Calculated properties

compound & symmetry & system & method & volume per atom [Å³ per atom] & observed \\
\hline
NaHoTe$_2$ & R$\bar{3}$m, #166 & - & r2SCAN+rVV10 & 30.8 & - \\
potassium sodium hexafluorosilicate & Pnma, #62 & - & r2SCAN+rVV10 & 13.0 & volume 13.94 Å³/atom (diffraction) \\
CaTi$_4$N$_5$ & I4/m, #87 & - & r²SCAN & 10.2 & - \\
Ti2W & P-3m1 & no spin & r²SCAN & 16.3 & - \\